AgGaClBr3 [P1] was studied in DFT-PBEsol, where its static ε_r equals 5.6.
Fe2Co [P-3m1] ((0001) plane strained biaxially by +1.2%) was studied in DFT-PBEsol, where its (0001) out-of-plane strain equals -0.710 %.
anatase HfO2 [I41/amd] was studied in DFT-PBEsol, where its relative energy (fluorite-type polymorph taken as zero) equals -30.24 meV/atom.
Nb4W2CoNi [R-3m] ((0001) plane strained biaxially by -1%) was studied in MACE-MPA-0 (machine-learned potential), where its average volume per atom equals 15.7 Å^3/atom.
Within DFT-HSE06, MgB4 [Pnma] (+1.2% biaxial strain in the (001) plane) is found to have a d_max from Mg to its first coordination shell of 2.468 Å and a (001) out-of-plane strain of -0.853 %.
TaMoB [Cmcm] was studied in PET-OMat-S (machine-learned potential) (remark: without LO-TO splitting), where its top zone-centre optical mode equals 593 cm-1.
Within DFT (LDA), L21 NbCo2Al (under 2 GPa pressure) is found to have a net spin moment of 0.43 Bohr magnetons per atom. In experiments on NbCo2Al (Fm-3m) at ambient pressure, the saturation moment per atom is 0.3375 μB.
Within SCAN+rVV10, RbMnTe2 [I-4m2] is found to have a net spin moment of 1.00 Bohr magnetons per atom.
Within DFT-PBEsol, Ti2Pt3 [Cmcm] is found to have an average volume per atom of 15.2 Å^3/atom.
Mg2MnN3 [P-1] (-1% uniaxial strain parallel to [001]) was studied in SOGGA11, where its largest atomic spin magnetic moment equals 0.855 μB.
C10H16N2O2 [P-1] was studied in HISS, where its calculated direct band gap equals 4.587 eV.
MgZn2SeTe2 [P3m1] was studied in PET-OMAD-S (machine-learned potential), where its G_H equals 18.77 GPa, its modulus of elasticity (Hill average) equals 49.58 GPa, its C11 equals 73.63 GPa, its C12 equals 32.50 GPa, its C13 equals 28.96 GPa and its C33 equals 88.36 GPa.
HfMoSe4 [Cm] was studied in HSE06+D3(BJ), where its calculated bandgap equals 0.00 eV.
orthorhombic copper germanide was studied in DFT-PBEsol, where its average volume per atom equals 12.3 Å^3/atom.
Within DFT-r2SCAN, Cs2KInF4 [Cm] is found to have an average volume per atom of 24.9 Å^3/atom.
Within optPBE-vdW, YSc2Hf3C5N [P1] (remark: doubtful: it includes the strain energy of another functional's geometry) is found to have a ΔE_f of -0.94 eV/atom.